DFT results

* BaGaB4O8(OH)·H2O in C2/c: DFT (r2SCAN) volume 10.8 Å³ per atom; vs measured: BaGaB4H3O10 (P-1): volume = 10.79 Å³/atom (296 K, diffraction)
* V₄Fe₃Ru₂ in No. 164: DFT (r2SCAN) volume 12.8 Å³ per atom
* Ca₄Rh in No. 64: r2SCAN+rVV10 volume 35.1 Å³ per atom
* CrPTe in P213: DFT (r2SCAN) volume 20.3 Å³ per atom
* Pd2SnTe in P21/c: DFT (r2SCAN) volume 21.2 Å³ per atom
* Nowotny chimney-ladder Rh₁₇Ge₂₂: DFT (r2SCAN) volume 16.0 Å³ per atom
* Cs₃Ca₂CuCl₉ in No. 12: r2SCAN+rVV10 volume 28.4 Å³ per atom
* ZrTiGa₆ in No. 123: DFT (r2SCAN) volume 16.3 Å³ per atom
* MgAl₂Te₂Se₂ in No. 5: r2SCAN+rVV10 volume 28.7 Å³ per atom
* CaMgAg₄In₂ in No. 166: DFT (r2SCAN) volume 20.2 Å³ per atom
* Hg in No. 229: DFT (r2SCAN) volume 27.0 Å³ per atom; vs measured: Hg (P21/c): volume = 45.13 Å³/atom (diffraction)
* Ca₂CoIr₃Ga₄ in No. 115: DFT (r2SCAN) volume 18.0 Å³ per atom
* Y₆Zn₂₃ in No. 225: DFT (r2SCAN) volume 17.1 Å³ per atom
* Ti₃AgZn₄ in No. 47: DFT (r2SCAN) volume 15.5 Å³ per atom
* K2CdZrO4 in P2/m: DFT (r2SCAN) volume 14.9 Å³ per atom
* CoCrRuO₆ in No. 102: r2SCAN+U volume 9.5 Å³ per atom
* Y8CuIn3 in P63mc: DFT (r2SCAN) volume 27.7 Å³ per atom
* Ca₄Ir₈P₇ in No. 11: DFT (r2SCAN) volume 16.8 Å³ per atom; vs measured: volume = 16.81 Å³/atom (diffraction)
* Y₆PuO₁₂ in No. 148: DFT (r2SCAN) volume 14.0 Å³ per atom
* AgTe₂S₄ in No. 12: r2SCAN+rVV10 volume 26.0 Å³ per atom
* NiPdF₅ in No. 2: r2SCAN+U volume 13.3 Å³ per atom
* SrSbS2F in P4/nmm: r2SCAN+rVV10 volume 21.6 Å³ per atom
* BaTb₂Mn₂O₇ in No. 12: r2SCAN+U volume 12.7 Å³ per atom; vs measured: volume = 12.66 Å³/atom (diffraction)
* CaFeZrNbO₇ in No. 9: r2SCAN+U volume 12.1 Å³ per atom
* Y₃RhIr₂Zn₃ in No. 189: DFT (r2SCAN) volume 18.8 Å³ per atom
* In₆GaSn₂ in No. 12: DFT (r2SCAN) volume 26.0 Å³ per atom
* K₂TlAgBr₄ in No. 63: r2SCAN+rVV10 volume 33.3 Å³ per atom
* CaTaGe₃ in No. 194: DFT (r2SCAN) volume 20.3 Å³ per atom
* Sr₂Pt₄Ga₃Si in No. 115: DFT (r2SCAN) volume 19.4 Å³ per atom
* LaYSc₂In₄ in No. 166: DFT (r2SCAN) volume 25.6 Å³ per atom
* AgAl5Te8 in F-43m: r2SCAN+rVV10 volume 27.9 Å³ per atom
* Mg₃Pd₂AuGa₃ in No. 189: DFT (r2SCAN) volume 16.8 Å³ per atom